Calculated properties

cubic La2 O7 Sn2 (Fd-3m, cubic), calcium substitutional on lanthanum, substituted fraction x = 1/8 by r²SCAN+D3(BJ)-ATM -> ΔE_sub 3.8 eV
monoclinic S4 Ti1 Zr1 (C2/c, monoclinic) by LDA -> calculated band gap 0.3 eV
PbBrI (Pnma), (001) surface, 10.6 Å film by r2SCAN (remark: doubtful: the cell's symmetry or starting geometry may have kept it from a lower structure) -> γ_surf 0.2 J/m^2
rhombohedral F6 Pb1 Pd1 (R-3m, rhombohedral), nickel substitutional on palladium, substituted fraction x = 1/4 by HSE06 -> calculated width of the largest electronic gap close to EF 2.888 eV, calculated electronic gap between occupied and empty levels 2.888 eV
trigonal Ba1 O6 Ru1 Sb1 (P312, trigonal), neutral hydrogen interstitial defect, simulation box of 27 atoms by HSE06 (remark: doubtful) -> calculated width of the largest electronic gap close to EF 1.067 eV
rhombohedral Ca1 Ga4 Ni1 Pd2(10-10) slab (R-3m, rhombohedral), 3.6 Å slab by PBEsol -> calculated band gap 0.0 eV
rhombohedral Al6 Ba2 Cu1 Pd1 (R-3m, rhombohedral), neutral aluminum-on-copper antisite defect, simulation box of 40 atoms by LDA -> DOS within ~0.4 eV of EF 0.323 states/eV per atom
monoclinic Ir1 Pd3 Pt4 (C2/m, monoclinic), neutral palladium-on-iridium antisite defect, relative to the pure elements, supercell of 32 atoms by mBEEF (remark: doubtful: it includes the strain energy of another functional's geometry) -> defect formation energy -0.5 eV
Mg6Te5Se (C2/m) by r2SCAN (remark: doubtful) -> directionally averaged hole effective mass (harmonic mean) 0.352 m0
Pd4AgO8 (C2/m), F substituting for O (site 2 of 3), 1 in 16 by HSE06 -> DOS within ~0.4 eV of EF 0.099 states/eV per atom
orthorhombic In5 La3 (Cmcm, orthorhombic), gallium substitutional on indium (site 2 of 3), 10% Ga-doped by HISS -> DOS within ~0.4 eV of EF 0.554 states/eV per atom
cubic Cu5 Ni1 Se8 (F-43m, cubic) by PBEsol+DMFT -> largest paramagnetic-state d-shell local moment at long times 0.133 μ_B, maximum instantaneous local moment of a d shell 1.104 μ_B, ratio of the quasiparticle effective mass to the band mass 1.072
orthorhombic O2 Si1 (Ibam, orthorhombic), silver substitutional on silicon (site 1 of 2), substituted fraction x = 1/18 by r²SCAN+rVV10 -> net μ_spin per cell 1 μ_B, highest spin magnetic moment among all atomic sites 0.168 μ_B
monoclinic Ga2 Ge2 Y3 (C2/m, monoclinic) by WC -> volume 22 Å³ per atom
hexagonal Sn2 Ta1 (P6₄22, hexagonal) by r²SCAN+SOC -> volume 21 Å³ per atom [experiment: Sn2 Ta1 (Fddd): volume = 22.04 Å³/atom (diffraction)]
Hf4 O1, (010)-oriented slab, about 14 Å thick, with titanium in place of the outermost hafnium by PBEsol (remark: doubtful) -> DOS within ~0.2 eV of EF 0.868 states/eV per atom, spin polarization near the Fermi level 22.23 %, highest spin magnetic moment among all atomic sites 0.735 μ_B
tetragonal Bi1 Ca4 O1 Pt1 (I4mm, tetragonal) by r²SCAN+D3(BJ) -> DOS within ~0.4 eV of EF 0.310 states/eV per atom
cubic Ni1 Pt1 V6 (Pm-3, cubic), neutral nickel-on-platinum antisite defect, simulation box of 32 atoms by PBEsol -> DOS within ~0.4 eV of EF 1.292 states/eV per atom
orthorhombic Sb1 Sc5 Si2 (Fmmm, orthorhombic), zirconium substitutional on scandium (4-fold site), substituted fraction x = 1/20 by r2SCAN -> ΔE_sub 0.0 eV
MgSc6Ir5 (C2/m), Pt substituting for Ir (site 1 of 3), 1 in 10 by PBEsol -> DOS within ~0.4 eV of EF 0.385 states/eV per atom
tetragonal Pt1 Se1 (P4₂/m, tetragonal) by sX-LDA -> calculated band gap 0.6 eV
rhombohedral Cd4 O5 Zn1 (R3m, rhombohedral), copper substitutional on zinc, substituted fraction x = 1/4 by r²SCAN+rVV10 -> ΔE_sub 2.4 eV
rhombohedral Ag4 Ba1 Mg2 Zn1(11-20) slab (R-3m, rhombohedral), 9.2 Å slab by r2SCAN -> electron work function 3.4 eV
K3Au3As2 (R-3m), neutral K-on-Au antisite, 32-atom cell, from the pure elements by HSE06 (remark: doubtful: it includes the strain energy of another functional's geometry) -> defect formation energy 1.3 eV
rhombohedral C2 Ta3(10-11) slab (R-3c, rhombohedral), 4.5 Å slab by MS-B86bl (remark: doubtful: it includes the strain energy of another functional's geometry) -> γ_surf 3.2 J/m^2
monoclinic Al5 Ga4 Zn1 (P2/m, monoclinic) by LDA (remark: doubtful: it includes the strain energy of another functional's geometry) -> formation enthalpy 0.0 eV/atom
tetragonal Fe2 In1 Ti3 (P4/mmm, tetragonal) by PBEsol -> DOS within ~0.4 eV of EF 0.707 states/eV per atom
orthorhombic Ga3 La2 Pt4 Y1 (C222, orthorhombic), aluminum substitutional on gallium (8-fold site), substituted fraction x = 1/9 by PBEsol -> lattice parameter a 6.013 Å, b-axis lattice constant 6.083 Å, c-axis lattice parameter 11.16 Å, average of the 8 shortest interatomic distances from the doping site 2.870 Å, relative variation of the volume per atom 0.355 %
orthorhombic Si1 V5(0 1 0) slab (Cmmm, orthorhombic), 18.3 Å slab by r2SCAN -> DOS within ~0.2 eV of EF 0.970 states/eV per atom
ilmenite-type CuVO3 (R-3), Ta substituting for Cu, 1 in 8 by r2SCAN -> ΔE_sub -4.5 eV
Mg4Zr5 (I4/mmm), (100) surface, 18.8 Å film by HSE06 -> electron work function 3.2 eV
monoclinic Ge6 Hf1 Ti1 W1 (P2, monoclinic), neutral titanium-on-tungsten antisite defect, relative to the pure elements, supercell of 36 atoms by PBEsol -> defect formation energy -1.5 eV